DFT results

CdSe5 [Pmn21] by PBE+D4 -> theoretical E_g^dir 0.400 eV
ordered Sn0.5Ge0.5Te [P4mm] by DFT-PBE (remark: doubtful: it includes the strain energy of another functional's geometry) -> enthalpy of formation 0.05 eV atom⁻¹
AgCu4Al5 [C2/m], +1.2% uniaxial strain along [010] by DFT-r2SCAN -> longest Ag–X distance (X = first-shell neighbor) 2.727 Å, average lateral strain -0.376 %
MgGa2O4 (magnesium gallate) [R3m] by HSE06@PBE -> theoretical E_g^dir 3.966 eV
ordered Sc0.8In0.2N [R-3m] by DFT-PBEsol -> average electron effective mass 0.36 m0
NbWS3Te [P3m1] by DFT-r2SCAN (remark: doubtful: it includes the strain energy of another functional's geometry) -> enthalpy of formation -0.83 eV atom⁻¹
NiAuSn8 [C222], biaxial ε_∥ = +2.4%, (100) plane by DFT-PBE -> average DOS within approximately ±0.2 eV of the Fermi level 0.414 states/eV per atom
GeZrCSn [P3m1] by rev-vdW-DF2 -> density ρ 6.014 g/cm³, average nearest-neighbor distance 2.362 Å, lattice parameter along the a axis 3.483 Å, unit-cell parameter c 15.49 Å, average Zr-site bond length (first coordination sphere) 2.557 Å
NbP (niobium phosphide) [P-6m2] by PET-MAD-S 1.6 (machine-learned potential) -> enthalpy of formation -1.11 eV atom⁻¹
ZrSnS4 [P2/m], 0.5 GPa by PBE+D3(BJ) (remark: without LO-TO splitting) -> ω_max(Γ) 330 cm^-1
stannite silver zinc tin sulfide, biaxial ε_∥ = +1.5%, (110) plane by DFT-PBEsol -> strain component in the direction normal to (110) -1.456 %
h-BN [P63/mmc], +2% biaxial strain in the (0001) plane by rVV10 -> theoretical E_g^dir 3.447 eV [lab value: BN (hexagonal (h-BN), P63/mmc): smallest direct gap = 6.45 eV (film, doped, 300 K, photocurrent excitation spectroscopy)]
NiSn2O5 [Cmcm] by PBE+U -> lattice parameter along the a axis 4.041 Å, b-axis lattice constant 10.38 Å, unit-cell parameter c 10.23 Å
ordered In0.2Ga0.8Sb [I-4m2] by PET-OMAD-S+D3(BJ) (machine-learned potential) -> enthalpy of formation -0.04 eV atom⁻¹
K3TaNb2O9 [P4mm] by DFT-PBEsol -> average electron effective mass 0.40 m0
Au4AgIn2Sn [Pmm2] by DFT-PBE -> volume 21.3 Å³ per atom
K5AgS3 [P-62m] by r²SCAN+rVV10 -> average electron effective mass 0.34 m0
cubic HfO2 [Fm-3m] by WC -> theoretical VBM–CBM gap 3.74 eV [lab value: HfO2 (monoclinic, P21/c): band gap = 5.7 eV]
Mg3P2 [Pn-3m] by DFT-PBE -> enthalpy of formation -0.50 eV atom⁻¹ [lab value: Mg3P2 (Ia-3): formation enthalpy = -464.6 kJ/mol (298 K, relative to white phosphorus)]
KO3Br [R3m], +1.5% shear strain between [0001] and [11-20] by DFT (LDA) -> average electron effective mass 0.51 m0
Re3MoO12 [Im-3m] by DFT-PBEsol -> enthalpy of formation -1.84 eV atom⁻¹
SnSi4Ge5 [I-4m2], -0.5% uniaxial strain along [110] by DFT-PBEsol -> volume 22.5 Å³ per atom
SbB5P6 [Cm] by GFN1-xTB (tight binding) -> average DOS within approximately ±0.4 eV of the Fermi level 0.121 states/eV per atom
ilmenite-type cadmium metastannate, biaxial ε_∥ = -0.5%, (0001) plane by MACE-MPA-0 (machine-learned potential) -> elastic strain energy 0.588 meV/atom, average in-plane normal stress (+ tensile, − compressive) -1.398 GPa
In8Te3Se3S2 [Pm] by rSCAN -> harmonic average of the effective mass of holes over crystal directions 0.220 m0
TiMoN2 [P-6], biaxial ε_∥ = +0.8%, (0001) plane by DFT-PBEsol -> volume 10.4 Å³ per atom
Cd2BiCl [P-6m2] by PET-OMat-S (machine-learned potential) -> volume 34.2 Å³ per atom
WMoS2Se2 [P3m1], biaxial ε_∥ = +4.5%, (0001) plane by PBE0@PBE -> theoretical VBM–CBM gap 1.41 eV [lab value: WMoS2Se2 (alloy, P63/mmc): optical gap = 1.74 eV (nanostructure, UV-Vis absorbance)]
HfZr2TaSe8 [P2/m], under uniaxial strain of -1.2% in the [001] direction by PBE+D3(BJ) -> average DOS within approximately ±0.4 eV of the Fermi level 0.285 states/eV per atom, elastic strain energy 0.627 meV/atom, σ (uniaxial, tension positive) -0.698 GPa
Ag6GeCrS8 [Pm], +2% biaxial strain in the (010) plane by DFT-PBEsol -> volume 21.3 Å³ per atom
CrPdOSe [Pm], +1.6% uniaxial strain along [001], other dimensions held by DFT (LDA) -> average DOS within approximately ±0.4 eV of the Fermi level 0.662 states/eV per atom, largest local magnetic moment (spin contribution) 1.761 μB, elastic strain energy 3.847 meV/atom, σ (uniaxial, tension positive) 5.704 GPa
Bi2MnFeO6 [R3] by DFT (LDA) -> average DOS within approximately ±0.2 eV of the Fermi level 0.398 states/eV per atom, spin polarization near the Fermi level -98.39 %, largest local magnetic moment (spin contribution) 3.479 μB